First-principles data

Within DFT-LDA, Cl3F (Cmc21) is found to have an average volume per atom of 19.4 Å³ per atom.

ordered EuMg0.5Zn0.5Al3 (C222) (ε_biax = +1.5% in the (100) plane) was studied in PET-OMat-S (machine-learned potential), where its average volume per atom equals 22.1 Å³ per atom.

Within MACE-MPA-0 (machine-learned potential), Au1 Bi4 Pd2 (R-3m) (at a pressure of 2 GPa) is found to have an average volume per atom of 25.0 Å³ per atom.

Ag2 Ga1 Sb1 Se4 (C2) was studied in DFT (PBEsol), where its average volume per atom equals 27.1 Å³ per atom.

Cu1 Pd2 Ta1 (Fmmm) was studied in DFT (r2SCAN), where its average volume per atom equals 14.6 Å³ per atom.

Cu2 Ni3 Zn3 (Immm) was studied in DFT (r2SCAN), where its average volume per atom equals 11.6 Å³ per atom.

wurtzite ZnTe (P63mc) (-2.4% biaxial strain in the (10-10) plane) was studied in DFT (r2SCAN), where its average volume per atom equals 27.7 Å³ per atom. Measurements on unstrained ZnTe (P63mc) find a volume of 27.59 Å³/atom (diffraction).

Within PET-OMat-S (machine-learned potential), Ag1 Lu1 S2 (R-3m) is found to have an average volume per atom of 20.9 Å³ per atom.

Ge2 Hf3 (P4/mbm) (at a pressure of 2.5 GPa) was studied in hybrid DFT (HSE06), where its average volume per atom equals 18.5 Å³ per atom.

Within PET-OMat-S (machine-learned potential), Ba2 Fe1 O6 Ta1 (P4/mmm) (ε_biax = -0.8% in the (001) plane) (remark: not the ground state) is found to have an average volume per atom of 13.8 Å³ per atom.

Ta1 Ti6 Zr1 (Amm2) was studied in r²SCAN+SOC, where its average volume per atom equals 18.1 Å³ per atom.

Hf6RuRh (I4/mmm) was studied in DFT (r2SCAN), where its average volume per atom equals 19.5 Å³ per atom.

Within DFT (r2SCAN), CsCl-type PuSe is found to have an average volume per atom of 23.2 Å³ per atom. Experimentally, PuSe (Fm-3m) has a volume of 24.05 Å³/atom (diffraction).

ordered Sn0.5Ge0.5Se0.5Te0.5 (Pmmm) (at a pressure of 1 GPa) was studied in PET-MAD-S 1.6 (machine-learned potential), where its average volume per atom equals 26.9 Å³ per atom.

Within MACE-MPA-0 (machine-learned potential), Na1 Sc1 Te2 (R-3m) is found to have an average volume per atom of 29.4 Å³ per atom.

NbS (I41md) was studied in GFN1-xTB (tight binding) (remark: doubtful: it relaxed to a cell whose proportions differ from the given one's by over 8%), where its average volume per atom equals 16.5 Å³ per atom. When NbS (P-6m2) is measured, the volume is 15.55 Å³/atom (diffraction).

Within PET-MAD-S 1.6+D3(BJ) (machine-learned potential), Mg1 Se1 (R-3m) is found to have an average volume per atom of 28.5 Å³ per atom.

MgLaNi2As2 (P-3m1) was studied in DFT (PBEsol), where its average volume per atom equals 16.9 Å³ per atom.

ordered Zr0.75Ti0.25S0.5Se1.5 (C2/m) was studied in rev-vdW-DF2, where its average volume per atom equals 23.7 Å³ per atom.

Within CHGNet 0.3.0+D3(BJ) (machine-learned potential), TiSHCl (R3m) (-1.6% biaxial strain in the (0001) plane) is found to have an average volume per atom of 14.4 Å³ per atom.

In1 Pd2 Pt3 (Fddd) (at a pressure of 5 GPa) was studied in MACE-MPA-0 (machine-learned potential), where its average volume per atom equals 15.8 Å³ per atom.

Within SevenNet-l3i5 (machine-learned potential), La2STeH2 (P-3m1) is found to have an average volume per atom of 20.4 Å³ per atom.

Ge2 Ir1 Ni1 (P21/c) (ε_biax = -2.25% in the (001) plane) was studied in DFT (PBEsol), where its average volume per atom equals 14.0 Å³ per atom.

ordered Ba2Sn0.5Ge0.5Bi2 (Cm) (ε_biax = +1.2% in the (010) plane) was studied in DFT (r2SCAN), where its average volume per atom equals 39.4 Å³ per atom.